At the GLLB-SC level, rock-salt sodium bromide (at 1.5 GPa) shows a theoretical minimum direct band gap of 8.006 eV. Measurements on NaBr (Fm-3m) at ambient pressure find a band gap of 7.1 eV.
At the DFT (r2SCAN) level, ScAlN2 in P2/m shows a theoretical minimum direct band gap of 1.074 eV.